DFT results

SevenNet-0 (machine-learned potential) gives KNaP<sub>2</sub>O<sub>6</sub> (space group R3, rhombohedral) an atomic volume of 10 A^3/atom.
PET-OMat-S+D3(BJ) (machine-learned potential) predicts that chalcopyrite CuBSe<sub>2</sub> (space group I-42d, tetragonal) has an atomic volume of 17 A^3/atom.
GGA-PBE predicts that rhombohedral BTO (under 3 GPa) has an atomic volume of 13 A^3/atom. Experimentally, BaTiO3 (R3m) at ambient pressure has a volume of 12.83 Å³/atom (diffraction).
GGA-PBE gives Zr<sub>3</sub>VCN<sub>3</sub> (space group Amm2, orthorhombic) an atomic volume of 12 A^3/atom.
GGA-PBEsol predicts that CoAgCu (space group Imm2) has an atomic volume of 13 A^3/atom.
GGA-PBEsol predicts that the magnesium titanium nitride MgTiN<sub>2</sub> (space group P6<sub>3</sub>/mmc, hexagonal) has an atomic volume of 10 A^3/atom.
PET-OMAD-S (machine-learned potential) predicts that PbHg3SeTe3 (space group P4/mmm) (at 3 GPa) has an atomic volume of 26 A^3/atom.
GGA-PBE gives ZnHgSeTe (space group R3m, rhombohedral) (-1.5% (10-10) biaxial strain) an atomic volume of 30 A^3/atom.
WC predicts that A15 V<sub>3</sub>Al has an atomic volume of 14 A^3/atom.
MACE-MPA-0 (machine-learned potential) gives the scandium gallium oxide ScGa<sub>3</sub>O<sub>6</sub> (space group R3, rhombohedral) (+0.75% [11-20] uniaxial strain) an atomic volume of 11 A^3/atom.
GGA-PBEsol predicts that Ni2PtPd (space group C2/m) (-2% biaxial strain in the (001) plane) has an atomic volume of 13 A^3/atom.
GGA-PBE predicts that NaTl (space group P4/mmm) (P4/mmm order) has an atomic volume of 30 A^3/atom. In experiments on NaTl (Fd-3m), the volume is 25.97 Å³/atom (diffraction).
GGA-PBE predicts that B1 barium sulphide (+2% [001] uniaxial strain) has an atomic volume of 34 A^3/atom. In experiments on unstrained BaS (Fm-3m), the volume is 32.58 Å³/atom (diffraction).
EAM (force field) gives L12 TiPt<sub>3</sub> an atomic volume of 15 A^3/atom. Experiment gives it a volume of 14.80 Å³/atom (diffraction).
PBE+U predicts that the barium copper manganese oxide BaCu<sub>3</sub>Mn<sub>4</sub>O<sub>12</sub> (space group Im-3, cubic) has an atomic volume of 11 A^3/atom.
PET-MAD-S 1.6 (machine-learned potential) gives NbNi3 (space group Pmmn) (+0.75% biaxial strain in the (001) plane) an atomic volume of 12 A^3/atom. As measured, unstrained NbNi3 (Pmmn) has a volume of 12.44 Å³/atom (diffraction).
GGA-PBEsol predicts that CoRuTa<sub>4</sub> intermetallic (space group P4/mmm, tetragonal) has an atomic volume of 18 A^3/atom.
r²SCAN predicts that Mg<sub>5</sub>Hg<sub>2</sub>SeTe<sub>6</sub> (space group Imm2, orthorhombic) has an atomic volume of 33 A^3/atom.
GGA-PBE gives the neodymium chromium boride Nd<sub>3</sub>Cr<sub>11</sub>B<sub>4</sub> (space group Cmmm, orthorhombic) an atomic volume of 14 A^3/atom.
PET-OMat-S (machine-learned potential) predicts that zincblende zinc(II) selenide (space group F-43m, cubic) has an atomic volume of 24 A^3/atom. Experiment gives it a volume of 22.76 Å³/atom (diffraction).
PET-MAD-S 1.6 (machine-learned potential) gives aluminum (space group Im-3m, cubic) (under 2 GPa) an atomic volume of 16 A^3/atom. Experimentally, Al (Fm-3m) at ambient pressure has a volume of 16.60 Å³/atom (diffraction).
optB88-vdW predicts that cubic perovskite SZO has an atomic volume of 14 A^3/atom. In experiments on SrZrO3 (Pnma), the volume is 13.79 Å³/atom (diffraction).
GGA-PBEsol predicts that Cs2AuBiBr6 (space group P4/mmm) has an atomic volume of 36 A^3/atom.
vdW-DF-C09 predicts that GeSnSTe (space group P4/mmm) has an atomic volume of 26 A^3/atom.